Simulation summary

PW91 predicts that α-quartz SiO2 [P3221] has a volume of 13 Å^3/atom. Experiment gives it a volume of 12.55 Å³/atom (diffraction).